First-principles data

rubidium scandium thallium selenide (RbSc2TlSe4) in P-6m2, #187 by PET-OMAD-S (machine-learned potential) -> formation energy per atom -1.43 eV/atom
InSb (indium(III) antimonide) in Cmcm, #63, at 4 gigapascals by r²SCAN -> average volume per atom 26.2 A^3/atom [observed: InSb (F-43m) at ambient pressure: volume = 33.85 Å³/atom (diffraction)]